Calculated properties

| Compound | Symmetry | System | Functional | Remark | Result | observed |
|---|---|---|---|---|---|---|
| O3SeZn4 | No. 121 | - | r2SCAN | - | average volume per atom 13.9 Å3/atom | - |
| Pd5CuP | P4/mmm | - | SevenNet-l3i5 (machine-learned potential) | - | frequency of the lowest Γ-point optical mode (negative values denote imaginary frequencies) 73.19 1/cm | - |
| Ag3In5 | No. 47 | - | r2SCAN | - | DOS within ~0.2 eV of E_F 0.330 states/eV per atom | - |
| In4S2Se3Te | No. 6 | - | r2SCAN+rVV10 | - | computed minimum vertical band gap 0.712 eV | - |
| ScSn2TaO6 | Fm-3m | - | PBEsol | - | formation energy per atom -2.34 eV per atom | - |
| AsBaHMg | No. 129 | - | r2SCAN | - | electron effective mass m* 0.59 m₀ | - |
| Mg4S2SeTe | No. 156 | (0001) in-plane biaxial strain of -2% | GLLB-SC | - | computed minimum vertical band gap 2.937 eV | - |
| CoMnV6 | No. 65 | external pressure of 5 GPa | PBEsol | - | computed band gap E_g 0.00 eV | - |
| Ir4NiCu | P3m1 | - | TM | doubtful: the cell isn't fully relaxed | average volume per atom 13.3 Å3/atom | - |
| WV2MoSe8 | Cm | -1.6% biaxial strain in the (100) plane | r2SCAN+D3(BJ) | - | maximum first-shell bond length around vanadium 2.481 angstrom; lattice strain perpendicular to the (100) planes 0.983 % | - |
| AlN4ScY2 | No. 119 | - | AM05 | - | electron effective mass m* 0.23 m₀ | - |
| Co4NiS8V | No. 160 | - | r2SCAN | - | DOS within ~0.4 eV of E_F 0.293 states/eV per atom; spin polarization near E_F -9.12 %; max. atomic spin moment m_s 1.871 μ_B | - |
| Rb5CuBiAs | R3m | - | r2SCAN | - | electron effective mass m* 0.19 m₀ | - |
| Cl6CoKY | No. 149 | - | r2SCAN | - | total magnetic moment per atom 0.33 Bohr magnetons per atom | - |
| RbIn2TlSe4 | P-6m2 | - | rMS-RPBEl | - | formation energy per atom -0.60 eV per atom | - |
| Se2Si | No. 15 | - | MACE-MPA-0 (machine-learned potential) | - | average volume per atom 27.7 Å3/atom | Se2Si (Ibam): volume = 28.28 Å³/atom (diffraction) |
| MgGeO3 | Pbca | - | HSE06 | - | lattice constant a 5.353 angstrom; b-axis length 18.86 angstrom; length of lattice vector c 8.977 angstrom; calculated density 4.249 g/cm^3; mean nearest-neighbour (NN) spacing 1.789 angstrom; distance from oxygen to the closest atom in its first coordination shell 1.706 angstrom | a = 18.815, b = 8.957, c = 5.343 Å (298 K, X-ray powder diffraction, on the paper's own axes); MgGeO3 (ilmenite, R-3): density = 4.97 g/cm³ |
| GeNi2S4 | No. 227 | - | LDA | - | DOS within ~0.4 eV of E_F 0.619 states/eV per atom; elastic constant C11 119.0 GPa; elastic constant C12 101.7 GPa; elastic constant C44 45.29 GPa | - |
| Co6Ru | No. 12 | - | PBEsol+DMFT | - | largest long-lived d-shell local moment in the paramagnetic state 0.826 μ_B; maximum instantaneous local moment of a d shell 1.649 μ_B; mass enhancement m*/m 2.169 | - |
| Cd2SSe | No. 166 | - | r2SCAN | - | average volume per atom 21.7 Å3/atom | - |
| CeCu2Pb2 | No. 139 | - | PBEsol | - | average volume per atom 22.2 Å3/atom | - |
| Co3Pu | No. 166 | - | PBEsol | doubtful | average volume per atom 13.3 Å3/atom | - |
| BiSbW | No. 139 | - | r2SCAN | - | DOS within ~0.2 eV of E_F 0.409 states/eV per atom | - |
| MnS6Y2Zr | No. 146 | uud spin arrangement | r2SCAN | - | max. atomic spin moment m_s 4.305 μ_B; energy difference ΔE with respect to the FM-initialised solution -3.568 meV per Mn atom | - |